Simulation summary

| crystal | space group | case | theory | remark | volume [Å³ per atom] | experiment |
|---|---|---|---|---|---|---|
| RuRhCo2 | Cmmm | -0.8% isotropic strain within the (001) plane | GGA-PBEsol | - | 11.7 | - |
| Mo3SnSe8 | Pmm2 | - | GFN1-xTB (tight binding) | doubtful: it relaxed to a cell whose proportions differ from the given one's by over 8% | 20.4 | - |
| WMoS2Te2 | P3m1 | - | r2SCAN+rVV10 | - | 21.4 | - |
| CdMnS2 | Cm | - | PET-OMat-S (machine-learned potential) | - | 24.0 | - |
| CdHgTe2 | P3m1 | - | LDA | - | 32.6 | - |
| TaW2CuAl7 | Cm | - | GGA-PBE | - | 15.2 | - |
| BST50 | P4/mmm | - | GGA-PBEsol | - | 12.2 | - |
| Ga2AlP3 | P-3m1 | - | GGA-PBE | - | 16.9 | - |
| WSiC2 | P6_3mc | -1.5% [11-20] uniaxial strain | GGA-PBE | - | 11.7 | - |
| Hf2TiC3 | P-3m1 | - | SevenNet-l3i5 (machine-learned potential) | - | 11.8 | - |
| niobium diantimonide | C2/m | -1.2% isotropic strain within the (010) plane | r²SCAN | - | 22.5 | unstrained NbSb2 (C2/m): volume 22.35 Å³/atom (diffraction) |
| Mg2Pb | P-3m1 | - | PET-MAD-S 1.6 (machine-learned potential) | - | 25.0 | Mg2Pb (Fm-3m): volume 26.62 Å³/atom (diffraction) |